compound, symmetry, method, mean atomic volume [Å^3/atom], measured
Na(NH3)BH4, Cc, r2SCAN, 10.1, -
Cl6 Cs2 K1 Rh1, "Fm-3m, cubic", PBE, 31.5, -
Co3 Fe1 Ge2 Ti1, "R3m, rhombohedral", r2SCAN, 12.8, -
Gd2 S1 Si1, "R-3m, rhombohedral", PBE, 24.1, -
Cs2SiS3, C2/m, PBE, 35.1, -
manganese silicon nitride (MnSiN2), "P4_12_12, tetragonal", r2SCAN, 11.0, MnSiN2 (Pna21): volume = 10.83 Å³/atom (diffraction)
Gd2 Re3 Ru1, "P6_3/mmc, hexagonal", r2SCAN, 18.6, -
Cs1 Mn1 Sb1 Se4, "I-4, tetragonal", r2SCAN, 35.4, -
Ni1 O6 Sr1 Ti2, "R3, rhombohedral", r²SCAN+U, 11.4, -
Be1 Ge1 Te4 Tl2, "I-42m, tetragonal", r²SCAN+rVV10, 29.5, -
I1 Ir1 Se1, "F-43m, cubic", optB86b-vdW, 27.0, -
pyrochlore Tm2Mn2O7, -, r²SCAN+U, 10.7, -
Co2 Cr1 Si2 Ti1, "I-42d, tetragonal", r2SCAN, 13.2, -
LiTaN2, Pnma, r2SCAN, 10.1, -
Nd2O2(CN2), P-3m1, r²SCAN+rVV10, 15.6, -
H4 N1 Na1, "Cc, monoclinic", r2SCAN, 9.5, -
RbLuHgF6, P-6, r2SCAN, 13.7, -
Fe3Ir2, I4/mmm, r2SCAN, 13.2, -
YRhSi, P-62m, r2SCAN, 17.9, -
LiAgB2O4, P1, r²SCAN+rVV10, 10.1, -
I1 Ir1 S1, "F-43m, cubic", r²SCAN+D3, 25.3, -
clinopyroxene CaMnSi2O6, -, r2SCAN, 11.5, volume = 11.65 Å³/atom (diffraction)
F8 Sc1 Th1 Tl1, "Amm2, orthorhombic", r²SCAN+rVV10, 15.6, -
Ni2 Sm1 Sn2, "P2_1/m, monoclinic", PBE, 19.9, -